| Crystal | Symmetry | Case | measured | Method | Remark | Result |
|---|---|---|---|---|---|---|
| Sb2Se3 | Pnma | two-dimensional crystal, 3 layers | Sb2Se3 (orthorhombic, Pbnm setting, Pnma): ionisation energy = 5.13 eV ((100) face, XPS valence band edge and secondary electron cut-off) | PBE+D3 | - | ionization energy 5.16 eV |
| W4Se5Te3 | P3m1 | Sb substituting for Te (site 2 of 3), 1 in 9 | - | DFT (LDA) | doubtful | total magnetic moment per cell 0.001 μB; largest atomic spin magnetic moment 0.000 μB |